Calculations on Ba2ScTaO6 (space group Pmm2) with PBEsol (remark: doubtful) yield a hole effective mass (harmonic mean over directions) of 1.635 m0.
With PET-OMat-S (machine-learned potential), we obtain for AlB2InN4 (space group Pm) a lowest optical phonon frequency at Γ (imaginary shown as negative) of 93.84 cm^-1.
Calculations on CoAl (space group R-3m) (no spin) with r2SCAN yield a N(E) within ~0.4 eV of E_F of 0.981 states/eV per atom.
With PET-OMat-S (machine-learned potential), we obtain for AlFeLa2O6 (space group P4/mmm) a lowest optical phonon frequency at Γ (imaginary shown as negative) of 73.51 cm^-1.
Calculations on Se7Ta2TeW2 (space group P3m1) with PET-OMAD-S (machine-learned potential) (remark: doubtful: it includes the strain energy of another functional's geometry) yield a formation energy from the elements of -0.63 eV/atom.
With PET-MAD-S 1.6 (machine-learned potential), we obtain for high-temperature clinoenstatite (MgSiO3) (space group C2/c) (-1.5% biaxial strain in the (001) plane) a cell volume per atom of 10.6 Å3/atom. Measurements on unstrained MgSiO3 (Pbca) find a volume of 10.43 Å³/atom (diffraction).
With PBEsol, we obtain for a 2D slab of PbO (plumbous oxide) (biaxial in-plane strain ε = +1%) an ionization potential (IP) of 4.85 eV.
With r2SCAN, we obtain for ordered Sn0.625Ge0.375 (space group Cm) (lattice parameters set to Sn5Si3 values) a mean nearest-neighbor separation of 2.639 angstrom and an average distance from the Ge site to its 4 nearest neighbors of 2.636 angstrom.
With TPSS, we obtain for Pb2TeS (space group Ima2) (remark: doubtful) a N(E) within ~0.2 eV of E_F of 0.135 states/eV per atom.
Calculations on 2H-WTe2 (space group P63/mmc) with rev-vdW-DF2 (remark: doubtful) yield a hole effective mass (harmonic mean over directions) of 1.122 m0.
With PBE+U, we obtain for Bi3O14V5 (space group Cm) a formation energy from the elements of -2.10 eV/atom.
Calculations on AlB3N4 (space group Imm2) (P = 1.5 GPa) with r2SCAN+D3(BJ) yield a longest N–X distance (X = first-shell neighbor) of 1.561 angstrom and a relative change in volume ΔV/V_0 of -4.021 %.
Calculations on TiAl2 (space group Cmmm) (+2% uniaxial strain along [010]) with EAM (force field) yield an E_strain of 2.256 meV atom⁻¹ and a uniaxial stress (+ tensile, − compressive) of 2.182 GPa.
Calculations on BiO6Pb2Ta (space group I4/m) with SevenNet-0 (machine-learned potential) (remark: without LO-TO splitting) yield a maximum zone-center phonon frequency (no LO-TO splitting) of 714 cm^-1.
With PBE, we obtain for H6Na3NbO7 (space group R3) (lattice parameters set to Na3H6VO7 values) a mean nearest-neighbor separation of 1.459 angstrom and an average distance from the Nb site to its 4 nearest neighbors of 1.864 angstrom.
With MACE-MPA-0 (machine-learned potential), we obtain for Al2CuNi3 (space group P-6m2) (remark: without LO-TO splitting) a maximum zone-center phonon frequency (no LO-TO splitting) of 368 cm^-1.